o-Fe7C3 (Pnma): theory against experiment

Volume
- calculated, PBE+D3: 8.84 Å³/atom
- calculated, DFT-PBEsol: 8.68 Å³/atom
- calculated, DFT (r2SCAN): 9.12 Å³/atom
- calculated, OFR2: 8.91 Å³/atom
- calculated, HSE06+D3: 9.62 Å³/atom
- calculated, RPBE: 9.3 Å³/atom
- calculated, r²SCANh: 9.27 Å³/atom
- calculated, r²SCAN+D4: 9.05 Å³/atom
- calculated, r²SCAN+D3: 9.02 Å³/atom
- calculated, MS2: 8.94 Å³/atom
- calculated, PBEsol, at 300 K with vibrations, on the crystal relaxed again in that: 8.78 Å³/atom
- calculated, optB86b-vdW: 8.89 Å³/atom
- calculated, DFT (LDA): 8.32 Å³/atom
- calculated, DFT-PBE: 9.06 Å³/atom
- experiment: 9.31 Å³/atom (diffraction)